Calculations on GaInHf4 (space group C2/m, #12) with DFT-LDA yield a density of states within about 0.2 eV of the Fermi level of 0.622 states/eV per atom.

With PET-OMAD-S (machine-learned potential), we obtain for Cu7Si (space group Fm-3m, #225) (+1% strain along the [110] axis, no transverse cell relaxation) an energy relative to the unstrained cell of 0.796 meV/atom and a uniaxial stress, positive in tension of 2.219 GPa.

Calculations on Hf2Se3Te (space group P3m1, #156) (-0.75% uniaxial strain parallel to [1-100]) with HSE06+D3(BJ) yield a density of states within about 0.2 eV of the Fermi level of 0.118 states/eV per atom, an energy relative to the unstrained cell of 0.439 meV/atom and a uniaxial stress, positive in tension of -0.826 GPa.

With DFT (PBEsol), we obtain for Hg4Se3S (space group Amm2) (-4.5% uniaxial strain along [010]) (remark: without LO-TO splitting) a highest zone-center phonon frequency of 239 cm⁻¹.

Calculations on Ti3ZrS7Se (space group P3m1, #156) with r2SCAN+rVV10 yield a volume of 20.5 Å³ per atom.

Calculations on MgPt2In (space group P4/mmm) with hybrid DFT (HSE06) (remark: doubtful) yield a mean Fermi velocity of 11.55 10⁵ m/s.

Calculations on Al6InN7 (space group R3m, #160) (+0.5% uniaxial strain parallel to [0001]) with hybrid DFT (HSE06) yield a theoretical smallest direct gap of 2.475 eV.

Calculations on PdLaO4 (space group P-1, #2) with DFT (PBEsol) yield a formation energy of -1.56 eV per atom.

Calculations on AlZn2AgO4 (space group I-42m, #121) with HISS yield a theoretical smallest direct gap of 3.338 eV and a hole mass (harmonic mean over directions) of 1.997 m_e.

With hybrid DFT (HSE06), we obtain for GeClBr (space group C2/m, #12) (under 2 GPa pressure) a theoretical band gap of 3.10 eV.

Calculations on SnAg2CdTe4 (space group I-42m, #121) with DFT-LDA yield a lowest optical phonon at the zone centre (negative if imaginary) of 29.68 cm⁻¹.

With DFT (PBEsol), we obtain for Al4Cu4Mo3V (space group I4mm, #107) (under 4 GPa pressure) a theoretical band gap of 0.00 eV.

Calculations on B3P2Sb (space group P-4m2, #115) with DFT (PBEsol) (remark: doubtful: the gap is so narrow that the bands may be crossed or inverted) yield a theoretical band gap of 0.09 eV.

Calculations on RbBrCl2 (space group R-3m, #166) with vdW-DF2 yield a volume of 31.9 Å³ per atom.

With GLLB-SC, we obtain for InAl2P3 (space group I-4m2) (+2% uniaxial strain along [001]) a theoretical band gap of 2.63 eV.

With hybrid DFT (HSE06), we obtain for AgY (space group Cmcm, #63) a lowest optical phonon at the zone centre (negative if imaginary) of 86.71 cm⁻¹.

Calculations on WMo3N2 (space group Pmm2, #25) (+2% uniaxial strain parallel to [001]) with DFT (PBEsol) yield a density of states within about 0.2 eV of the Fermi level of 0.387 states/eV per atom, an energy relative to the unstrained cell of 6.875 meV/atom and a uniaxial stress, positive in tension of 9.225 GPa.

Calculations on ZnTaZr (space group Imma, #74) with DFT (PBEsol) yield a volume of 18.1 Å³ per atom.

With DFT (r2SCAN), we obtain for Sc4NiCu3 (space group P4/mmm) a formation energy of -0.34 eV per atom.

With PET-OMat-S+D3(BJ) (machine-learned potential), we obtain for LiZnN (space group F-43m) a volume of 9.5 Å³ per atom. As measured, it has a volume of 9.67 Å³/atom (diffraction).

Calculations on Hf3NiN (space group Cmcm) with PET-OMat-S (machine-learned potential) yield a bulk modulus of 165 GPa.

With r2SCAN0, we obtain for h-boron nitride (under 2 GPa pressure) a theoretical smallest direct gap of 6.998 eV. Experiment gives BN (hexagonal (layered), P63/mmc) a smallest direct gap of 6.42 eV (film, 300 K, photocurrent excitation spectroscopy).

Calculations on Ti2MoAl (space group Fm-3m) with SCAN yield a density of states within about 0.2 eV of the Fermi level of 0.645 states/eV per atom and a mean Fermi velocity of 3.234 10⁵ m/s.

Calculations on Mn2Sr2OTe2F2 (space group I4/mmm, #139) (-1% uniaxial strain parallel to [110]) with r2SCAN+rVV10 yield a theoretical smallest direct gap of 1.396 eV.